DFT results

Within DFT-r2SCAN, AgNi in P4/mmm, #123 (+1.2% uniaxial strain along [001]) is found to have a density of electronic states g(E) within roughly 0.2 eV on either side of the Fermi level of 1.004 states/eV per atom, an average Fermi velocity of 3.565 10⁵ m/s, a spin polarisation of the electronic states near the Fermi level of -66.63 % and a maximum local spin moment of 0.422 μB.
Within DFT-PBE, 10H-ZnS in P63mc (at 4.5 GPa) is found to have a directional harmonic mean hole mass ⟨1/m_h*⟩⁻¹ of 0.409 m_0. As measured, ZnS (phase not stated) at ambient pressure has a hole mass of 0.59 m_e.
C54 TiGe2 was studied in DFT-PBEsol, where its density of electronic states g(E) within roughly 0.2 eV on either side of the Fermi level equals 0.360 states/eV per atom.
Within DFT-PBE, Ag2ZnSnTe4 in I-42m is found to have a formation energy per atom of -0.20 eV per atom.
Li2Sn2O5 in Ccc2 (+1% uniaxial strain along [010]) was studied in MACE-MPA-0 (machine-learned potential), where its energy difference ΔE with respect to the unstrained lattice equals 0.303 meV/atom and its uniaxial tensile stress (negative in compression) equals 0.629 GPa.
Within DFT-PBEsol, CrVBi2 in P-3m1 (+1.6% biaxial strain in the (0001) plane) is found to have a cell parameter a of 4.121 Å, a length of lattice vector c of 5.995 Å, a calculated density of 9.813 g/cc, a mean nearest-neighbor separation of 2.806 Å, a shortest Bi–X distance (X in the first shell) of 2.800 Å and a maximum first-shell bond length around bismuth of 2.824 Å.
wurtzite InSb was studied in DFT-PBEsol, where its polycrystalline shear modulus in the Voigt-Reuss-Hill approximation equals 20.21 GPa, its Hill Young's modulus E_H equals 52.39 GPa, its elastic stiffness c11 equals 71.84 GPa, its elastic stiffness c12 equals 31.66 GPa, its elastic stiffness c13 equals 23.42 GPa and its elastic stiffness c33 equals 84.98 GPa. Experimentally, InSb (zincblende, F-43m) has a shear modulus of 24.2 GPa (isotropic polycrystal average) and a Young's modulus of 61.9 GPa (isotropic polycrystal average).
Within PET-MAD-S 1.6 (machine-learned potential), antiperovskite La3InN in Pm-3m (+2.4% biaxial strain in the (001) plane) is found to have a volume of 27.5 Å³ per atom. In experiments on unstrained La3InN (Pm-3m), the volume is 26.96 Å³/atom (diffraction).
ordered Ga0.75Al0.25As in Fmm2, #42 was studied in GFN1-xTB (tight binding), where its relative energy E_rel (reference: Pmm2 ordering) equals -3.421 meV/atom.
Pb2HfTiO6 in Pmm2 was studied in LAK (remark: doubtful), where its electron band mass equals 1.23 m_0.
Within DFT-r2SCAN, Sr2SnS4 in Ama2, #40 (+2% uniaxial strain along [100]) is found to have an electron band mass of 0.47 m_0.
A sheet of Mo3S4Se2 was studied in PBE0@PBE, where its calculated smallest direct gap equals 2.890 eV.
Within HSE06@PBE, a sheet of Si4Ge2As3P3 is found to have a calculated band gap of 2.34 eV.
AgCu in P4/mmm (-1.5% uniaxial strain along [001]) was studied in PET-OMAD-S (machine-learned potential), where its volume equals 14.0 Å³ per atom.
Within DFT-PBE, ordered W0.125Mo0.875N in P2/m, #10 (+1% biaxial strain in the (100) plane, other dimensions held) is found to have a mean nearest-neighbor separation of 2.188 Å, a shortest Mo–X distance (X in the first shell) of 2.181 Å and a maximum first-shell bond length around molybdenum of 2.208 Å.
Within PBEsol+D3(BJ), ordered Cd0.75Zn0.25Te in P-43m, #215 is found to have an isotropic Poisson ratio (VRH) of 0.354, a longitudinal sound velocity v_l (polycrystalline) of 3.398 km s⁻¹, a v_t (polycrystal) of 1.614 km s⁻¹ and an elastic-constant Debye temperature T_D of 171.4 K.
Within DFT-PBEsol, Ba2ZrPbO6 in Fm-3m, #225 (-1% biaxial strain in the (111) plane) is found to have an energy difference ΔE with respect to the unstrained lattice of 2.675 meV/atom and a mean in-plane stress σ_∥ (positive = tensile) of -2.618 GPa.
Within DFT-PBE, TbTe in P-6m2, #187 is found to have a calculated density of 7.589 g/cc, a mean nearest-neighbor separation of 3.176 Å, a cell parameter a of 4.201 Å, a length of lattice vector c of 4.102 Å and a Tb-site bond length averaged over the 6 nearest neighbours of 3.176 Å.
Within PBE+D3, RbCu4S3 in P4/mmm is found to have a calculated band gap of 0.00 eV.
Within DFT-PBE, Sn2CGe in R3m, #160 (+2.25% biaxial strain in the (0001) plane, other dimensions held) is found to have a calculated band gap of 0.00 eV.
ordered KCl0.75Br0.25 in Pmmm, #47 (-1.2% biaxial strain in the (010) plane) was studied in HSE06@PBE, where its calculated smallest direct gap equals 6.026 eV.
Within PET-OMAD-S (machine-learned potential), a sheet of ordered AlSe0.5S0.5 (on the lattice of Ga2SeS) (remark: without LO-TO splitting) is found to have a highest optical phonon frequency at Γ of 465 1/cm.
Within DFT-PBEsol, Ge is found to have a cell parameter a of 5.674 Å, a calculated density of 5.281 g/cc and a mean nearest-neighbor separation of 2.457 Å. In the lab, Ge (Fd-3m) shows a = 5.66 Å (diamond, 300 K) and a density of 5.32 g/cm³ (diamond, 298 K).
Within DFT-PBEsol, trirutile-type MgTa2O6 (at 4 GPa) is found to have an electron band mass of 1.23 m_0.
Within DFT-PBEsol, GaSb in P4/mmm, #123 is found to have a formation energy per atom of 0.10 eV per atom. In experiments on GaSb (F-43m), the formation enthalpy is -41.9 kJ/mol.
AlB5N6 in P-62m (-4.5% uniaxial strain along [1-100]) was studied in PBE+D3, where its electron band mass equals 0.69 m_0.
Si in C2/m, #12 (+0.8% biaxial strain in the (001) plane) was studied in DFT-r2SCAN (remark: without LO-TO splitting), where its highest optical phonon frequency at Γ equals 539 1/cm. Experimentally, unstrained Si (Fd-3m) has a highest zone-centre phonon of 520 cm⁻¹ (Raman scattering).
SnHf2SiO8 in Immm was studied in HSE06@PBE, where its calculated band gap equals 3.95 eV.
CoAg3 in Cmmm, #65 was studied in EAM (force field), where its lowest zone-center optical phonon frequency (negative if imaginary) equals -64.70 1/cm.
Within DFT-r2SCAN, HfW2Ti5C8 in C2/m (+1.12% shear strain between [010] and [001]) is found to have a mean nearest-neighbor separation of 2.164 Å, a shortest C–X distance (X in the first shell) of 2.139 Å and a maximum first-shell bond length around carbon of 2.248 Å.
Within DFT (LDA), ordered W0.5Mo1.5N in P-4m2, #115 (P-4m2 order with 50% unlike pairs) is found to have a volume of 11.7 Å³ per atom.
Within rigid-ion Morse (force field), ilmenite-type CoTiO3 (+3% biaxial strain in the (10-10) plane) is found to have a volume of 11.0 Å³ per atom. Measurements on unstrained CoTiO3 (R-3) find a volume of 10.31 Å³/atom (diffraction).